- Fe2Cs7Cl11 (C2/m): r2SCAN+U+rVV10 largest atom-resolved magnetic moment 3.57 μB, Js 0.00 T, energy of the lowest non-ferromagnetic order relative to the ferromagnetic state -1.1 meV per magnetic atom
- Li3Sr4H12 (Im-3m): r2SCAN meta-GGA D_calc 2.96 g cm⁻³, energy above the lowest-energy combination of other phases 130 meV per atom, cohesive energy 2.56 eV per atom, Fermi-level density of states 0.14 per eV per atom
- Pb2Mg6Si (Immm): HSE06 hybrid DFT calculated bandgap 0.25 eV
- Mo2Fe2Ac3O13 (I4/mmm): r2SCAN+U D_calc 7.70 g cm⁻³, energy above the lowest-energy combination of other phases 60 meV per atom
- PtMgSi (Pnma): r2SCAN meta-GGA volume per atom 16.0 Å3/atom
- ullmannite-type IrSbS: G₀W₀@r2SCAN (with r2SCAN's spin-orbit coupling added) minimum vertical band gap from one-shot GW with spin-orbit coupling 2.07 eV, calculated difference between the direct and fundamental band gaps (G0W0+SOC) 0.18 eV
- Ta3CrO6 (P6322): DFT (PBE) total magnetic moment per atom 0.00 μ_B/atom
- Al7Pt6Sc4 (Im-3m): DFT (PBE) total magnetic moment per atom 0.00 μ_B/atom
- rhombohedral MnNiLa2O6 (R-3): DFT (PBE) largest atom-resolved magnetic moment 2.55 μB, Js 0.49 T, energy of the lowest non-ferromagnetic order relative to the ferromagnetic state 14 meV per magnetic atom [experiment: MnNiLa2O6 (cation-ordered double perovskite, P21/c): saturation moment per atom 0.45 μB (powder, 5 K, magnetometry); MnNiLa2O6 (double perovskite): ordered moment 3 μB (ceramic, for Mn, neutron diffraction)]
- NiPtO2(OH)2 (Fdd2): r2SCAN meta-GGA D_calc 8.08 g cm⁻³, energy above the lowest-energy combination of other phases -54 meV per atom, cohesive energy 4.28 eV per atom
- AlCuMg (Cmcm): r2SCAN meta-GGA D_calc 4.09 g cm⁻³, energy above the lowest-energy combination of other phases -8 meV per atom, cohesive energy 3.28 eV per atom, Fermi-level density of states 0.19 per eV per atom
- Si2O3Br2 (I41): HSE06 hybrid DFT calculated bandgap 5.67 eV
- Li3SbO4 (C2/m): r2SCAN meta-GGA bulk elastic modulus 93 GPa
- VAuF7 (Pm): r2SCAN+U volume per atom 15.1 Å3/atom
- AcCs3Cl6 (R-3c): DFT (PBE) total magnetic moment per atom 0.00 μ_B/atom
- GaNb7Ti2 (P4/mmm): DFT (PBE) bulk elastic modulus 150 GPa
- CdMgCa2S4 (R-3m): HSE06 hybrid DFT calculated bandgap 3.96 eV
- Hf5HgF2 (P3m1): r2SCAN+rVV10 D_calc 12.57 g cm⁻³, energy above the lowest-energy combination of other phases 120 meV per atom, cohesive energy 5.73 eV per atom, Fermi-level density of states 0.36 per eV per atom
- ZrPtAl (P-62c): r2SCAN meta-GGA total magnetic moment per atom 0.00 μ_B/atom
- Sc2Mn2K3F13 (I4/mmm): r2SCAN+U largest atom-resolved magnetic moment 4.19 μB, Js 0.00 T, energy of the lowest non-ferromagnetic order relative to the ferromagnetic state -32 meV per magnetic atom
- rucklidgeite (Bi2PbTe4): HSE06 with spin-orbit coupling calculated bandgap 0.07 eV [experiment: band gap 0.23 eV (an indirect gap, at 17 K, by angle-resolved photoemission, on a single crystal)]
- Ir4Ru3Fe (Cmmm): DFT (PBE) largest atom-resolved magnetic moment 2.46 μB, Js 0.00 T, magnitude of the spin polarization at the Fermi level 0.0 %, energy of the lowest non-ferromagnetic order relative to the ferromagnetic state -105 meV per magnetic atom
- ThLa2BaO6 (P-3m1): r2SCAN meta-GGA total magnetic moment per atom 0.00 μ_B/atom
- TaInS2 (P-6m2): r2SCAN+rVV10 D_calc 7.47 g cm⁻³, energy above the lowest-energy combination of other phases 42 meV per atom, cohesive energy 5.27 eV per atom, Fermi-level density of states 0.41 per eV per atom